Compound & Space group & Case & Method & Volume [Å³ per atom] & expt. \\
\hline
Y2RuZnC & P4/mmm & +2% biaxial strain in the (100) plane & DFT (r2SCAN) & 20 & - \\
MnCuO$_{2}$ & P$\bar{1}$, #2 & (001) in-plane biaxial strain of +1% & SevenNet-0 (machine-learned potential) & 12 & unstrained MnCuO2 (C2/m): volume = 11.38 Å³/atom (diffraction) \\
CO$_{2}$ phase III & - & under 6 GPa pressure & rev-vdW-DF2 & 11 & CO2 (Pa-3) at ambient pressure: volume = 14.82 Å³/atom (150 K, diffraction) \\
AlTaK$_{2}$O$_{6}$ & P4/mmm, #123 & ordering with P4/mmm symmetry, 33% of pairs unlike & PBEsol+SOC & 12 & - \\
Pt$_{6}$GeSi$_{2}$ & Fmmm, #69 & (001) in-plane biaxial strain of -0.8% & PET-OMAD-S (machine-learned potential) & 16 & - \\
Ta$_{2}$Sr$_{2}$O$_{7}$ & Cmc2$_{1}$, #36 & uniaxially strained by +1.5% along [010] & SevenNet-l3i5 (machine-learned potential) & 15 & unstrained Ta2Sr2O7 (Cmc21): volume = 13.84 Å³/atom (diffraction) \\
PbGe5 & P21/m & - & DFT (r2SCAN) & 26 & - \\
2Ha-TaSe$_{2}$ & - & uniaxially strained by -1.2% along [1$\bar{1}$00] & rVV10 & 23 & unstrained TaSe2 (P63/mmc): volume = 21.58 Å³/atom (diffraction) \\
SnGa$_{2}$Co$_{2}$ & P$\bar{3}$m1, #164 & - & DFT-PBEsol & 15 & - \\
CaY2ZrO6 & R3 & - & DFT-PBEsol & 14 & - \\
Ag$_{2}$Mg$_{3}$P$_{2}$Te & P4/mmm, #123 & - & DFT (r2SCAN) & 20 & - \\
MoWTaN$_{3}$ & R3, #146 & uniaxially strained by -0.75% along [0001] & DFT-PBEsol & 10 & - \\